With r2SCAN, we obtain for TiSn2O6 (P-421m) a cell volume per atom of 11.5 A^3/atom.
With r²SCANh, we obtain for GaLaTe2 (P21/m) an enthalpy of formation of -1.30 eV atom⁻¹.
Calculations on Sn2MnO6 (Pbcn) with r²SCAN+U yield a cell volume per atom of 10.9 A^3/atom.
Calculations on BaKBP2O8 (Cc) with r2SCAN yield a bulk modulus K of 68 GPa.
Calculations on the (1 1 2) surface plane of Bi2GaIn (P-4m2) with PBEsol yield a specific surface energy of 0.40 J/m^2.
Calculations on the (0 1 1) surface plane of CaSr2TeO6 (P21/c) with r2SCAN yield an ionization potential (IP) of 3.75 eV.
In experiments on N2 (solid), the ionisation energy is 14 eV. Calculations on the (101) surface of N (P42/mnm) with r²SCAN+rVV10 yield an ionization potential (IP) of 10.47 eV.
Calculations on the (211) surface of Co4Ga3Ge (Im-3m) with r2SCAN yield a specific surface energy of 1.59 J/m^2.
With rev-vdW-DF2, we obtain for Sb8S3 (R-3m) an enthalpy of formation of -0.10 eV atom⁻¹.
Calculations on Fe6Ge5 (C2/m) with r2SCAN yield a density of 8.00 g/cc, an energy relative to competing phases of 103 meV per atom, a crystal binding energy relative to isolated atoms of 4.26 eV atom⁻¹ and a density of states at the Fermi level of 0.42 per eV per atom.
With r2SCAN, we obtain for Zn2NI (Pnma) a cell volume per atom of 19.8 A^3/atom.
Calculations on calcium orthogermanate (Ca2GeO4) (Cmcm) with r²SCAN0, of the electrons alone, at long wavelengths yield a birefringence of 0.035 and an index of refraction of 1.701.
With r2SCAN, we obtain for the (1 0 3) surface plane of Zr2ScN2 (Immm) a specific surface energy of 1.46 J/m^2.
With r²SCANh, we obtain for Bi2Ca4O9 (P-3c1) a static dielectric constant of 10.6.
With r2SCAN, we obtain for Heusler InAu2Y a density of 11.82 g/cc, an energy relative to competing phases of -13 meV per atom and a density of states at the Fermi level of 0.39 per eV per atom.
With r2SCAN, we obtain for Ga2BaTe2Se2 (Cccm) a phonon thermal conductivity κph in the direction where it is highest, from the Boltzmann equation with r2SCAN at room temperature of 2.29 W/(m·K).
Measurements on AgGaS2 (I-42d) find a thermal conductivity of 1.5 W/(m K) (in the basal plane, 293 K). With HSE06, we obtain for chalcopyrite silver gallium sulfide (temperature: 300) a largest principal value of the lattice thermal conductivity tensor at room temperature (HSE06, phonon BTE) of 1.55 W/(m·K), an isotopically pure mean κL at room temperature (HSE06, BTE) of 1.51 W/(m·K), a proportion of heat-carrying phonon scattering due to 4-phonon interactions at room temperature (Peierls-Boltzmann equation, HSE06 hybrid functional) of 25.6 %, a Λ50 at room temperature (phonon BTE, HSE06) of 48.1 nm, a lattice thermal conductivity κa at room temperature (Boltzmann transport, HSE06 hybrid functional) of 1.55 W/(m·K) and a bb component of the lattice thermal conductivity tensor at room temperature (BTE with HSE06 force constants) of 1.55 W/(m·K).
With r2SCAN, we obtain for the (0 0 1) surface plane of Sn2Zn2SbP3 (P2221) (remark: may be polar) a specific surface energy of 0.84 J/m^2.
With r2SCAN, we obtain for CaBa3O4 (R-3c) a bulk modulus K of 68 GPa.
Measurements on B2MgNi2.5 (alloy, P6222) find a density of 5.34 g/cm³ (measured density). Calculations on Mg2Ni5B4 (C2/m) with r2SCAN yield a density of 5.61 g/cc, an energy relative to competing phases of 210 meV per atom, a crystal binding energy relative to isolated atoms of 4.84 eV atom⁻¹ and a density of states at the Fermi level of 0.45 per eV per atom.
Calculations on Ti2In3FeO10 (P21) with r²SCAN+U (remark: without LO-TO splitting) yield a highest-frequency Γ mode without LO–TO splitting of 858 cm⁻¹.
In the lab, CuInTe2 (I-42d) shows a volume of 29.33 Å³/atom (diffraction). With first-order quasi-harmonic phonons in HSE06 (with r²SCAN's k-mesh correction), we obtain for chalcopyrite copper indium telluride a vibrationally corrected HSE06 volume V at room temperature of 30.90 A^3/atom and a fraction of the positive contribution to thermal expansion canceled by modes with negative Grüneisen parameters at room temperature (HSE06) of 12 %.
With r2SCAN, we obtain for the (1 1 1) surface plane of ZnHo2Sb4 (P-4m2) a specific surface energy of 0.68 J/m^2.
Calculations on MgGeO3 (R3c) with r²SCANh yield an electronic dielectric constant of 3.55, a lowest zone-centre optical mode frequency of 248 cm⁻¹ and a maximum phonon frequency ω_max at Γ (with NAC) of 798 cm⁻¹.